Calculated properties

At the SevenNet-l3i5 (machine-learned potential) level, rhombohedral ordered Ta0.5Nb0.5W2.5Mo0.5 in R3m shows an E_form of -0.1 eV atom⁻¹.
At the PBE+D3(BJ) level, tetradymite-type Sb2SeTe2 in R-3m (ε = +2.25% along [11-20], all other strain components zero) shows a lowest zone-center optical phonon frequency (negative if imaginary) of 46.06 1/cm.
According to PET-OMat-S (machine-learned potential), Sb2RuAlO6 in C2/m (remark: without LO-TO splitting) has a highest optical phonon frequency at Γ of 715 1/cm.
According to GGA-PBE, ScInGa2O6 in R3 (+2% biaxial strain in the (0001) plane) has a strain energy per atom of 9.602 meV per atom, a mean in-plane stress (negative in compression) of 6.934 GPa and a reciprocal of the direction-averaged inverse hole effective mass of 2.869 m0.
According to GGA-PBE, monoclinic ordered Sn0.5Ge0.3Si0.2 in Cm (biaxially strained by +0.5% in the (001) plane) has a unit-cell parameter a of 14.46 Å, a b lattice parameter of 4.380 Å, a lattice parameter c of 10.63 Å, a calculated density of 4.924 g cm⁻³, a mean nearest-neighbour distance of 2.600 Å and a min. Sn–1NN distance of 2.637 Å.
At the PBE0 level, Pb2GeSe3 in P-3m1 (-0.5% biaxial strain in the (10-10) plane) shows a calculated energy band gap of 0.0 eV.
At the GGA-PBEsol level, rhombohedral Ga1 In1 O3 in R32 (under biaxial strain of +2% in the (0001) plane, other dimensions fixed) shows an effective mass of electrons of 0.16 m0.
According to GGA-PBEsol, rhombohedral scandium orthoaluminate (ScAlO3) in R3c has a static relative permittivity of 15.
At the GGA-PBEsol level, tetragonal Fe1 Mn1 Ni5 Pd1 in P4/mmm (biaxially strained by -2.25% in the (001) plane) shows a net magnetic moment μ of 1.2 μB/atom.
At the PET-OMAD-S (machine-learned potential) level, LiIn3As2Se2 in P-4m2 shows an E_form of -0.5 eV atom⁻¹.
At the PET-OMAD-S+D3(BJ) (machine-learned potential) level, TaNbO5 in P2/m (-1.5% biaxial strain in the (010) plane, other dimensions held) shows a strain energy per atom of 9.417 meV per atom and a mean in-plane stress (negative in compression) of -8.758 GPa.
At the PET-OMat-S (machine-learned potential) level, Mn6Pt5Co in Pmmm shows a bulk modulus of 127 GPa.
At the GGA-PBE level, trigonal ordered WS1.25Se0.75 in P3m1 shows a reciprocal of the direction-averaged inverse hole effective mass of 0.941 m0.
According to GGA-PBE, orthorhombic B1 Co1 Mo1 in Pnma (biaxially strained by +0.5% in the (010) plane) has a unit-cell parameter a of 5.768 Å, a b lattice parameter of 3.224 Å, a lattice parameter c of 6.640 Å, a calculated density of 8.913 g cm⁻³, a mean nearest-neighbour distance of 2.178 Å and a min. B–1NN distance of 2.075 Å. Experiment gives B1 Co1 Mo1 (Pnma) a = 5.741, b = 3.232, c = 6.634 Å (diffraction, on the paper's own axes).
At the DFT-LDA level, hexagonal C2 N3 Nb4 V1 in P-6m2 (remark: doubtful: it includes the strain energy of another functional's geometry) shows an E_form of -1.0 eV atom⁻¹.
At the r2SCAN+rVV10 level, hexagonal As1 B2 N1 in P-6m2 (in the B2NP lattice) shows a calculated min. direct gap of 0.391 eV.
At the GGA-PBE level, rhombohedral Al15 La4 V1 in R-3m shows a cell volume per atom of 21 Å^3/atom.
At the r2SCAN meta-GGA level, Mn3NiN in Pm-3m shows a net magnetic moment μ of 2.1 μB/atom.
At the GGA-PBEsol level, rhombohedral Ni1 Pd1 in R-3m (biaxially strained by -1% in the (0001) plane) shows a perpendicular strain ε⊥ along the (0001) normal of 0.750 %.
According to PET-OMat-S (machine-learned potential), Cu11Ni in P-6m2 has an elastic constant C44 of 42.26 GPa.
According to GGA-PBE, In3PAs2 in P3m1 (-1% uniaxial strain along [0001]) has a lowest zone-center optical phonon frequency (negative if imaginary) of 36.43 1/cm.
According to SCAN, a sheet of SnCl2 has an E_vac − E_VBM of 7.0 eV.
At the HSE06 hybrid DFT level, cubic N4 V1 Zn4 in P-43m (at 10 gigapascals) shows a calculated energy band gap of 0.0 eV.
According to PBE0@PBE, ZrSn2N4 in P21/m (at 5 GPa) has a calculated min. direct gap of 2.970 eV.
At the PET-MAD-S 1.6 (machine-learned potential) level, monoclinic Hf1 Mo1 O5 in C2 (remark: without LO-TO splitting) shows a highest optical phonon frequency at Γ of 920 1/cm.
According to r2SCAN meta-GGA, hexagonal barium silicide (BaSi2) in P6/mmm has a density of states N(E) averaged over approximately EF ± 0.2 eV of 0.579 states/eV per atom and an average electron speed at the Fermi level of 5.871 10⁵ m/s.
At the r2SCAN meta-GGA level, Cs2TaNbO6 in P4/mmm shows an effective mass of electrons of 0.45 m0.
According to MACE-MPA-0 (machine-learned potential), tetragonal La1 Mn1 P1 S1 in P4/nmm (at 4 gigapascals) (remark: doubtful: it relaxed to a cell whose proportions differ from the given one's by over 8%) has a cell volume per atom of 18 Å^3/atom.
At the PET-OMat-S+D3(BJ) (machine-learned potential) level, trigonal ordered Hg0.25Cd0.75S0.75Se0.25 in P3m1 shows a bulk modulus of 55 GPa.
According to r2SCAN meta-GGA, monoclinic ordered PtGe0.25Si0.75 in Pm (remark: doubtful: it includes the strain energy of another functional's geometry) has an E_form of -0.6 eV atom⁻¹.
At the r2SCAN meta-GGA level, tetragonal N3 Ti1 W2 in I4/mmm (in the ZrW2N3 lattice) shows a mean nearest-neighbour distance of 2.127 Å and an average Ti-site bond length (6 nearest neighbors) of 2.243 Å.
At the r2SCAN meta-GGA level, ScGaAl2O6 in R3 shows a cell volume per atom of 9 Å^3/atom.